ordered Cd0.5Hg0.5S in #123 (at the lattice parameters of MgHgS2) was studied in DFT (PBE), where its frequency of the lowest Γ-point optical mode (negative values denote imaginary frequencies) equals 50.52 cm-1.
Within DFT (PBE), LaCoO2Te in Pmm2 is found to have a net spin moment of 0.52 μ_B/atom.
CdMnTe2 in #6 was studied in DFT (PBEsol), where its net spin moment equals 0.00 μ_B/atom.
Within r2SCAN+rVV10, tungsten triselenide in #61 (remark: doubtful: it relaxed to a cell whose proportions differ from the given one's by over 8%) is found to have a heat of formation of -0.13 eV/atom.
SrPbTi2O6 in #99 (at the lattice parameters of CaPbTi2O6) was studied in DFT (PBEsol), where its calculated band gap equals 1.74 eV. In the lab, Pb0.5Sr0.5TiO3 (alloy) shows an optical gap of 3.55 eV (film).
PdSi in Pm-3m (at 1.5 GPa) was studied in DFT (PBEsol), where its atomic volume equals 13.7 A^3/atom. When PdSi (Pnma) at ambient pressure is measured, the volume is 14.65 Å³/atom (diffraction).
TiAlN2 in #115 (at the lattice parameters of GaAlN2) was studied in DFT-LDA, where its mean density of states in a window of roughly ±0.2 eV centred on EF equals 0.540 states/eV per atom and its average electron speed at the Fermi level equals 3.187 10⁵ m/s.
ordered In1.5Al0.5O3 in #146 was studied in HSE06@PBE, where its calculated band gap equals 3.08 eV.
Ga2AlBN4 in Cm (at 3 GPa) was studied in r2SCAN meta-GGA, where its calculated Eg^dir equals 2.246 eV.
Within DFT (PBEsol), InGa2P3 in #119 (-1.2% [100] uniaxial strain) is found to have a frequency of the lowest Γ-point optical mode (negative values denote imaginary frequencies) of 71.12 cm-1.
Within SCAN, germanium-II is found to have a mean density of states in a window of roughly ±0.2 eV centred on EF of 0.399 states/eV per atom and an average electron speed at the Fermi level of 13.66 10⁵ m/s.
Within DFT (PBEsol), Hf2ZrCN2 in #12 (Immm-type ordering) is found to have a mean density of states in a window of roughly ±0.4 eV centred on EF of 0.266 states/eV per atom.
copper(I) bromide-IV (biaxially strained by +2.25% in the (001) plane, cell otherwise fixed) was studied in PBE+D3(BJ) (remark: doubtful: a control may not isolate what it is meant to, or may not be quite as described; without LO-TO splitting), where its ω_max(Γ) equals 162 cm-1. As measured, unstrained CuBr (F-43m) has a highest zone-centre phonon of 135 cm⁻¹ (77 K, inelastic neutron scattering).
HfSi3C4 in #156 was studied in DFT (PBEsol) (remark: doubtful: it includes the strain energy of another functional's geometry), where its heat of formation equals -0.14 eV/atom.
Within rev-vdW-DF2, h-boron nitride (+3.6% uniaxial deformation along [1-100], cell otherwise fixed) is found to have an average nearest-neighbour interatomic distance of 1.466 Å, a smallest first-neighbour distance of boron of 1.466 Å and a distance from boron to the furthest atom in its first coordination sphere of 1.494 Å.
Within optB88-vdW, Lu2C2O7 in C2/m is found to have an electron effective mass of 0.97 m0.